Calculations on alpha-GeTe (space group No. 160) with PET-MAD-S 1.6 (machine-learned potential) yield a volume of 28 Å³ per atom. Measurements on GeTe (Fm-3m) find a volume of 27.16 Å³/atom (diffraction). With SevenNet-l3i5 (machine-learned potential), we obtain for Na2Mn2AsSb (space group No. 99) (remark: not the ground state; doubtful: it relaxed to a cell whose proportions differ from the given one's by over 8%) an elastic constant C44 of 8.78 GPa. Calculations on neutral V_{Te} (next to 5 Ge and 1 Sn) in SnGe3Se2Te2 (space group No. 1) (32-atom supercell, referenced to the pure elements) with PBEsol (remark: doubtful) yield a formation energy of 2.2 eV. With PBEsol, we obtain for MnBiRu2O6 (space group No. 146) a volume of 11 Å³ per atom.